DFT results

crystal & symmetry & system & functional & remark & result & measured \\
\hline
KIrS2 & R-3m, No. 166 & - & r2SCANh & - & calculated electronic band gap 2.19 eV & - \\
PrAg2Al3 & P6/mmm, No. 191 & - & DFT (r2SCAN) & 4f levels left out & calculated electronic band gap 0.00 eV & - \\
Ni7P4 & P-6m2 & - & DFT (r2SCAN) & - & atomic volume 11.8 Å3/atom & - \\
CoNi8 (301) & I4/mmm, No. 139 & - & DFT (r2SCAN) & on (301), next to Co and Ni & energy barrier for N2 dissociation from the molecularly adsorbed state (r²SCAN) 2.18 eV; activation barrier E_a for dissociative adsorption of N2(g) calculated with the r2SCAN functional 1.69 eV; E_FS(N2 dissociation, adjacent fragments, r²SCAN) -0.02 eV; E_TS(N2 dissociation, r²SCAN) 1.693 eV & - \\
Zr5Sn3 (11-22) & P63/mcm, No. 193 & - & DFT (LDA) & - & vacuum work function 4.06 eV & - \\
MgAu2F8 & P21/c, No. 14 & - & hybrid DFT (HSE06) & - & calculated smallest valence-to-conduction band separation at the same k-point 4.15 eV & - \\
Ag3BiSe2S2 & C2, No. 5 & - & hybrid DFT (HSE06) & - & calculated smallest valence-to-conduction band separation at the same k-point 0.17 eV; calculated band gap including spin-orbit coupling 0.17 eV & - \\
Sc9Al3O2 & P-3m1, No. 164 & - & DFT (r2SCAN) & - & bulk modulus B 91 GPa & - \\
Ni(C2H3N)2Br2·4H2O & P21/c & - & a learned potential, on slabs that it relaxed and DFT didn't & - & mean surface energy γ of the equilibrium morphology (slabs relaxed by ML force field, not by DFT) 0.18 J/m2; fractional contribution of the dominant facet family to the Wulff surface area, using MLFF-relaxed rather than DFT-relaxed slabs 32 %; equilibrium morphology flatness from MLFF-optimised slabs without DFT re-optimisation 1; elongation of the Wulff construction from slabs optimized with a machine learning interatomic potential but not with DFT 1.49; ECS sphericity from MLFF-relaxed slabs without DFT relaxation 0.86 & - \\
Sr2LaBiO6 & P21/c, No. 14 & - & r2SCAN+rVV10 & - & elastic shear modulus 54 GPa; Young modulus 141 GPa & - \\
Ca4Hg3Sb & Im-3m & (111) surface & DFT (r2SCAN) & - & surface energy 0.70 J/m2 & - \\
Bi2Se3 & R-3m & - & QSGW with the vertex & - & quasiparticle band gap from QSGW including vertex corrections 0.69 eV; E_g^dir (QSGW + vertex) 0.69 eV & band gap = 0.27 eV (tetradymite, 298 K), band gap = 0.2 eV (trigonal layered, optical measurement) \\
rhombohedral lanthanum aluminate & - & start: HSE06 & GW (G0W0 from HSE06) & - & calculated electronic band gap 6.31 eV & band gap = 5.6 eV (perovskite) \\
NaNd3GeS7 & P63, No. 173 & - & hybrid DFT (HSE06) & 4f moments left out & magnetic moment 0.00 Bohr magnetons per atom & - \\
MnCrO3(SeO3) & P21, No. 4 & - & r2SCAN+U+rVV10 & - & barrier height for layer gliding 17.84 meV/Å^2; barrier height for layer gliding (at the higher-barrier gap where there are two) 17.84 meV/Å^2 & - \\
Cu16Mg7CrSn8Te32 & I222, No. 23 & - & r2SCAN+rVV10 & - & E_f -0.33 eV atom⁻¹ & - \\
La4Sb3Te & I4/mmm, No. 139 & - & r2SCAN+rVV10 & - & magnetic moment 0.00 Bohr magnetons per atom & - \\
La2MoO6 & I-42m, No. 121 & - & r2SCAN+rVV10 & - & atomic volume 16.4 Å3/atom & volume = 14.85 Å³/atom (diffraction) \\
ZrMnGe (101) & Pnma, No. 62 & - & DFT (r2SCAN) & on (101), next to Mn and Zr & E_FS(H2O dissociation, adjacent fragments, r²SCAN) -3.44 eV & - \\
LiGaSe2 & Pna21 & - & DFT (r2SCAN) & - & ε_elec from r2SCAN 5.30 & - \\
FeRu (110) & Pm-3m, No. 221 & - & DFT (r2SCAN) & - & surface energy 2.54 J/m2 & - \\
LiPdBi & F-43m & (311) surface & DFT (r2SCAN) & - & surface energy 0.78 J/m2 & - \\
AgCu2SbTe4 & I-42m, No. 121 & F_i defect & r2SCAN+rVV10 & - & binding energy (BE) of one additional F atom 2.50 eV; relaxation volume Ω_rel of an interstitial fluorine atom 2.8 Å^3; change in the cell's net magnetic moment due to a single fluorine interstitial 0.00 Bohr magnetons & - \\
Mg3Ag2 & I4/mmm, No. 139 & - & DFT (r2SCAN) & - & density ρ 5.09 g/cc; decomposition energy (negative if stable) 6 meV per atom; E_coh 2.35 eV atom⁻¹; DOS at E_F 0.26 per eV per atom & - \\